First-principles data

compound	symmetry	case	method	highest spin magnetic moment among all atomic sites [μB]	measured
rhombohedral NiF3	R-3c	-	PBEsol	0.810	-
Cr1 Li2 O4 V1	C2/m, no. 12	+3% [001] uniaxial strain	r2SCAN	2.788	-
I6 K2 Re1	Fm-3m, no. 225	-	AM05	2.003	-
RbNiCl3	P63/mmc	-1% biaxial strain in the (0001) plane	HSE06	1.623	unstrained RbNiCl3 (P63/mmc): ordered moment = 1.2 μB (for Ni, neutron diffraction)